First-principles data

* TiHfY₂O₇ in Cm, monoclinic, -3% biaxial strain in the (010) plane, other dimensions held: GW (G₀W₀@PBE) calculated electronic band gap 6.10 eV
* beta-SrSi2 in I41/amd, +1.5% biaxial strain in the (001) plane, other dimensions held: PBEsol calculated electronic band gap 0.00 eV [experiment: unstrained SrSi2 (P4332): band gap = 0.04 eV (polycrystal, electrical transport)]
* 8H-ZnS in P63mc, +4.5% uniaxial strain along [0001]: PBE calculated electronic band gap 1.77 eV [experiment: unstrained ZnS (8H, P63mc): band gap = 3.83 eV]
* ZnCd₂F₆ in Immm, orthorhombic, at 3 GPa: HSE06@PBE calculated electronic band gap 5.16 eV